Computed values

Crystal & Space group & Case & Functional & Remark & E_vac − E_F [eV] & expt. \\
\hline
Cu2Sb & - & (001) film, about 12 Å thick, with Pb for the outermost Sb & optB88-vdW & - & 3.95 & - \\
orthorhombic Ti2CrN3 (010) & Immm, No. 71 & 8.4 Å thin film & PW91 & - & 3.31 & - \\
hexagonal ScCuSi (10-10) & P-62m, No. 189 & 21.9 Å thin film & DFT (r2SCAN) & - & 3.12 & - \\
pyrite-type NiAs2 (001) & - & 8.7 Å thin film & DFT (r2SCAN) & - & 4.98 & - \\
rhombohedral NbSe2 & R-3m, No. 166 & two-dimensional structure, layer count 2 & DFT (LDA) & - & 5.27 & NbSe2 (P63/mmc): work function = 5.9 eV \\
orthorhombic WTe2 & - & two-dimensional structure, layer count 2 & DFT (r2SCAN) & - & 4.49 & WTe2 (Pmn21): work function = 4.9 eV ((001) face, laser ARPES) \\
hexagonal ordered Hf0.25Ti0.75 (0001) & P63/mmc, No. 194 & 7.0 Å thin film & DFT-PBEsol & - & 4.45 & - \\
orthorhombic MoGeO4 (010) & Cmmm, No. 65 & 13.4 Å thin film & DFT (r2SCAN) & not the ground state & 5.37 & - \\
WSiC2 & P63mc & (11-20) surface, 4.7 Å film & DFT-PBE & - & 4.66 & - \\
tetragonal ZrCuSiAs (100) & P4/nmm, No. 129 & 5.5 Å thin film & DFT-PBE & - & 4.61 & - \\
tetragonal Fe2NiNO (110) & I4mm, No. 107 & 7.9 Å thin film & DFT (LDA) & - & 4.71 & - \\
tetragonal TiWRu2 (110) & P4/mmm, No. 123 & 6.3 Å thin film & DFT-PBEsol & - & 4.64 & - \\
IrPdGe2 & Pmc21 & (010) surface, 18.6 Å film & DFT (r2SCAN) & - & 4.39 & - \\
orthorhombic CoFe (010) & Cmmm, No. 65 & 10.0 Å thin film & DFT-PBE & - & 4.11 & - \\
L12 NbCo3 & Pm-3m & (111) surface, 6.2 Å film & DFT-PBE & - & 4.87 & - \\
MoPt2-type VPt2 (010) & Immm, No. 71 & 9.6 Å thin film & DFT-PBE & - & 4.78 & - \\
cubic MnPtSb (110) & F-43m, No. 216 & 11.0 Å thin film & BLYP & - & 4.26 & - \\
rock-salt ScSe (001) & Fm-3m, No. 225 & 13.5 Å thin film & DFT-PBEsol & - & 3.21 & - \\
cubic Pd3In (111) & Pm-3m, No. 221 & 9.1 Å thin film & DFT (r2SCAN) & - & 4.74 & - \\
IrSi2 & - & film, in (111) orientation,, with a thickness of about 10 Å & DFT-PBEsol & - & 5.12 & - \\
Sc3In2N5 & C2/m & (100) surface, 13.8 Å film & DFT-PBE & - & 5.10 & - \\
AgCuAl2 & Imm2 & (100) surface, 5.8 Å film & DFT (r2SCAN) & - & 4.13 & - \\
monoclinic W2MoN3 (010) & Cm, No. 8 & 4.3 Å thin film & r2SCAN+D3(BJ)-ATM & - & 4.31 & - \\
tetragonal ordered Hf0.5Zr0.5C (110) & P4/mmm, No. 123 & 9.2 Å thin film & DFT (LDA) & - & 4.29 & - \\
Hf2Au & - & film, in (001) orientation,, thickness of about 12 Å, with substitution of the outermost Hf by Zr & DFT-PBE & - & 3.99 & - \\
tetragonal ordered Hf0.5Ti0.5N (110) & P4/mmm, No. 123 & 4.4 Å thin film & DFT-PBE & - & 2.64 & - \\
D019 Ni3Sn (0001) & - & 4.2 Å thin film & DFT-PBEsol & - & 4.74 & - \\
orthorhombic ZrTi2N3 (010) & Immm, No. 71 & 8.7 Å thin film & DFT-PBEsol & - & 2.65 & - \\
MnP-type NiSi & Pnma & (001) surface, 8.4 Å film & DFT-PBE & - & 4.53 & NiSi (Pnma): work function = 4.84 eV (approximate value) \\
tetragonal LaC2 (110) & - & 8.3 Å thin film & DFT-PBEsol & - & 2.57 & - \\
trigonal CoNiCu (11-20) & P3m1, No. 156 & 6.2 Å thin film & RPBE & - & 4.03 & - \\
La3In & - & film, in (111) orientation,, with a thickness of about 9 Å & hybrid DFT (HSE06) & doubtful: this k-mesh is coarse for a metal & 3.10 & - \\